* ZnCd2SeTe2 in P3m1, No. 156, +1.5% biaxial strain parallel to (0001), zero out-of-plane strain: PBEsol lowest optical-branch frequency at the BZ center (negative for an imaginary mode) 30.91 cm-1
* ordered AuAl1.25Ga0.75 in P-42m, No. 111: PET-OMat-S (machine-learned potential) volume 19.0 Å3/atom
* MoW3Ta2N6 in Amm2, No. 38, [010] axis strained uniaxially by +1.5%: PBE unit-cell parameter a 5.756 Å, b lattice parameter 2.944 Å, c-axis lattice parameter 15.04 Å, density ρ 14.24 g/cm^3, ⟨dNN⟩ 2.200 Å, distance from nitrogen to the closest atom in its first coordination shell 2.178 Å
* R8 Sn in R-3: PBEsol volume 30.2 Å3/atom; vs experiment: Sn (I41/amd): volume 27.06 Å³/atom (298 K, diffraction)
* wurtzite CdTe, [0001] axis strained uniaxially by -1.5%: bond-order (force field) strain energy 1.233 meV atom⁻¹, uniaxial stress σ (positive in tension) -0.746 GPa
* ordered Ge0.5Si0.5O2 in Cmmm, No. 65, [010] axis strained uniaxially by +2%: PBE (remark: without LO-TO splitting) highest optical phonon frequency at Γ 825 cm-1
* B11 AgZr in P4/nmm, No. 129: r2SCAN density of states within about 0.2 eV of the Fermi energy 0.526 states/eV per atom, mean Fermi speed 5.005 10⁵ m/s
* SnSi2O6 in C2, No. 5, (100) plane strained biaxially by -1.2%: PBEsol (remark: doubtful) mh* (harmonic average over directions) 2.857 m₀
* Al4Zr2C5 in R-3m, +1.5% biaxial strain in the (0001) plane, other dimensions held: PBEsol computed bandgap 0.00 eV
* ZrTa2CN2 in Cm, No. 8: PBE formation energy per atom -0.94 eV per atom
* anatase TiO2: PBEsol (remark: without LO-TO splitting) highest optical phonon frequency at Γ 621 cm-1; vs experiment: highest zone-centre phonon 639 cm⁻¹ (anatase, powder, Raman)
* Ba3Ti2ZrO9 in Cmmm, -2.4% biaxial strain in the (001) plane: r2SCAN (remark: doubtful) mh* (harmonic average over directions) 1.230 m₀
* NiCo2IrSi8 in R3m, No. 160: PBE computed bandgap 0.00 eV
* TiNa2O3 in C2/c, No. 15, [001] axis strained uniaxially by -0.5%: PET-OMAD-S (machine-learned potential) strain energy 0.149 meV atom⁻¹, uniaxial stress σ (positive in tension) -0.852 GPa
* BiAuO2 in P4mm, No. 99: LDA (VWN) (remark: doubtful) density of states within about 0.2 eV of the Fermi energy 0.156 states/eV per atom
* Pb2HfSnO6 in P4mm, +1% biaxial strain in the (001) plane, other dimensions held: PBEsol ⟨dNN⟩ 2.148 Å, distance from tin to the closest atom in its first coordination shell 2.001 Å, maximum distance from Sn to its first-shell neighbors 2.103 Å
* Ni5PtMn2 in Cmmm, No. 65: MACE-MPA-0 (machine-learned potential) lowest optical-branch frequency at the BZ center (negative for an imaginary mode) 127.6 cm-1
* AuGaBr4 in C2/m: PBE+D3(BJ) (remark: without LO-TO splitting) highest optical phonon frequency at Γ 316 cm-1
* Al2PtIr in P4/mmm, No. 123: MACE-MPA-0 (machine-learned potential) (remark: without LO-TO splitting) highest optical phonon frequency at Γ 352 cm-1
* Hf3TiO8 in Pmmm: PBE (remark: doubtful: it includes the strain energy of another functional's geometry) formation energy per atom -3.38 eV per atom
* wurtzite GaP: HSE06@PBE computed bandgap 2.16 eV; vs experiment: GaP (P63mc): band gap 2.19 eV (nanostructure, film, 10 K, photoluminescence excitation)
* rutile MoO2, [110] axis strained uniaxially by -2%: MACE-MPA-0 (machine-learned potential) strain energy 4.660 meV atom⁻¹, uniaxial stress σ (positive in tension) -6.241 GPa
* SnMgO2 in P4mm, No. 99, with the lattice vectors of CdSnO2: HSE06@PBE computed bandgap 2.19 eV
* InGaS2 in P-6m2: PBE+D3(BJ) (remark: without LO-TO splitting) highest optical phonon frequency at Γ 333 cm-1